{"formula": "zinc-blende gallium arsenide", "sg": "F-43m, cubic", "experimental value": "volume 22.59 Å³/atom (diffraction)", "xc": "TPSS", "cell volume per atom [Å³ per atom]": 23.3}
{"formula": "CoAg", "sg": "R-3m", "xc": "DFT-PBE", "density of states N(E) averaged over approximately E_F ± 0.2 eV [states/eV per atom]": 0.997, "mean carrier speed at the Fermi energy [10⁵ m/s]": 3.523, "spin polarization near the Fermi level [%]": -70.55, "maximum atom-resolved spin moment [μB]": 1.826}
{"formula": "ordered GeSe0.25Te0.75", "sg": "C2/m, monoclinic", "xc": "optB86b-vdW", "calculated energy band gap [eV]": 0.37}
{"formula": "BaPbZr2O6", "sg": "P4/mmm, tetragonal", "case": "(001) biaxial strain, ε = -1%", "xc": "DFT (LDA)", "E_strained − E_unstrained [meV per atom]": 3.670, "mean in-plane stress σ_∥ (positive = tensile) [GPa]": -4.284}
{"formula": "scandium aluminate", "case": "2D sheet", "xc": "DFT-HSE06", "calculated energy band gap [eV]": 3.76}
{"formula": "ordered Bi2PTe2.5Se0.5", "sg": "P3m1, trigonal", "xc": "DFT-PBEsol", "cell volume per atom [Å³ per atom]": 29.0}
{"formula": "InBPSb", "sg": "Pmm2, orthorhombic", "xc": "SCAN", "remark": "doubtful: it includes the strain energy of another functional's geometry", "enthalpy of formation [eV atom⁻¹]": 0.15}
{"formula": "ordered Ba0.5Sr0.5TiO3", "sg": "P4/mmm, tetragonal", "xc": "PET-MAD-S 1.6 (machine-learned potential)", "cell volume per atom [Å³ per atom]": 12.3}
{"formula": "CdSnS2", "sg": "P4mm, tetragonal", "xc": "MACE-MPA-0 (machine-learned potential)", "remark": "doubtful: it includes the strain energy of another functional's geometry", "enthalpy of formation [eV atom⁻¹]": -0.27}
{"formula": "GeSiC", "sg": "Imm2, orthorhombic", "case": "(001) biaxial strain, ε = +2%", "xc": "GFN1-xTB (tight binding)", "E_strained − E_unstrained [meV per atom]": 7.513, "mean in-plane stress σ_∥ (positive = tensile) [GPa]": 3.913}
{"formula": "ZnO", "sg": "F-43m", "case": "-1% biaxial strain in the (111) plane", "xc": "DFT-PBE", "lowest Γ-point phonon frequency excluding acoustic modes (imaginary reported as negative) [cm^-1]": 368.7}
{"formula": "TiIn", "sg": "Pm-3m, cubic", "xc": "DFT-PBEsol", "remark": "doubtful: it includes the strain energy of another functional's geometry", "energy per atom referenced to the CuPt-type structure [meV per atom]": -18.33}
{"formula": "In3PAs2", "sg": "I-4m2, tetragonal", "xc": "GFN1-xTB (tight binding)", "remark": "without LO-TO splitting", "highest phonon wavenumber at q = 0 (without LO–TO splitting) [cm^-1]": 331}
{"formula": "K3MgCo2F9", "sg": "P4/mmm, tetragonal", "xc": "PBE+U", "cell length a [angstrom]": 4.061, "length of lattice vector c [angstrom]": 12.49}
{"formula": "ordered Ga0.5Al0.5P0.75As0.25", "sg": "Amm2, orthorhombic", "case": "[010] axis strained uniaxially by -1.2%", "xc": "HSE06@PBE", "calculated energy band gap [eV]": 2.03}
{"formula": "Li3Ti2Ir3B", "sg": "R3m, rhombohedral", "xc": "DFT (LDA)", "net magnetic moment μ [μB per atom]": 0.00}